NbVAu2 (space group P4/mmm), +1.5% biaxial strain in the (110) plane; DFT-r2SCAN; out-of-plane strain ε⊥ for the (110) orientation: -1.741 %
CdZn2S2Se (space group Cmc21); DFT-PBEsol (remark: without LO-TO splitting); highest-frequency Γ mode without LO–TO splitting: 324 cm⁻¹
Al1 B4 N5 (space group I-4m2), pressurized to 2.5 GPa; TM; cell volume per atom: 6.6 Å^3/atom
K1 S2 Sb1 (space group P-3m1); BEEF-vdW; effective mass of electrons: 0.25 m_0
S1 Se1 Te4 Zn6 (space group I222), -2.4% equibiaxial strain in (010), other strain components zero; DFT-r2SCAN; lowest Γ-point phonon frequency excluding acoustic modes (imaginary reported as negative): 48.35 cm⁻¹
Li2 Na2 O4 Sn1 (space group C2/m); r2SCAN+D3(BJ)-ATM; mean electronic dielectric constant ε∞: 2.953; zero-frequency electronic refractive index (directional average): 1.718
Ge1 Pd1 S4 (space group P2/m), pressurized to 2 GPa; r2SCAN+rVV10; lattice parameter a: 5.932 angstrom; lattice parameter b: 3.425 angstrom; c-axis lattice parameter: 5.849 angstrom; D_calc: 4.551 g/cm³; average nearest-neighbor distance: 2.369 angstrom; distance from palladium to the closest atom in its first coordination shell: 2.370 angstrom
Be1 Cd4 S5 (space group I-4m2); DFT-r2SCAN; cell volume per atom: 22.9 Å^3/atom
Ge1 W2 (space group P-3m1); DFT-HSE06; theoretical E_gap: 0.00 eV
Sc1 Zn5 (space group F-43m); WC; mean density of states in a window of roughly ±0.2 eV centred on EF: 0.431 states/eV per atom
Ba1 O2 Zn1 (space group R-3m), pressurized to 3 GPa; DFT-PBEsol; lowest Γ-point phonon frequency excluding acoustic modes (imaginary reported as negative): 105.4 cm⁻¹
Ba1 Ge1 Ir1 (space group P4/nmm), (001) biaxial strain, ε = +1.5%; HLE17; mean density of states in a window of roughly ±0.2 eV centred on EF: 0.688 states/eV per atom
spinel MgV2O4 (space group Fd-3m), +1.6% uniaxial strain along [001]; DFT-PBEsol (remark: not the ground state); mean density of states in a window of roughly ±0.4 eV centred on EF: 0.643 states/eV per atom; spin polarisation near the Fermi level: 73.72 %; max. atomic spin moment ms: 1.511 Bohr magnetons; strain energy Es: 0.813 meV/atom; σ (uniaxial, tension positive): 1.497 GPa; vs experimental value: MgV2O4 (Fd-3m): ordered moment 0.47 μB (for V, the component along c, at a low temperature, by neutron diffraction, on a single crystal)
Pt1 V1 (space group P4/mmm), uniaxial [001] strain of +2%; PBEsol+D3(BJ)-ATM; cell volume per atom: 13.6 Å^3/atom; vs experimental value: unstrained Pt1 V1 (P4/mmm): volume 14.08 Å³/atom (diffraction)
NaGeP (space group P63mc); v2-sregTM; effective mass of electrons: 0.28 m_0
C1 Ge1 Hf1 Zr1 (space group P-6m2); rev-vdW-DF2; cell volume per atom: 16.1 Å^3/atom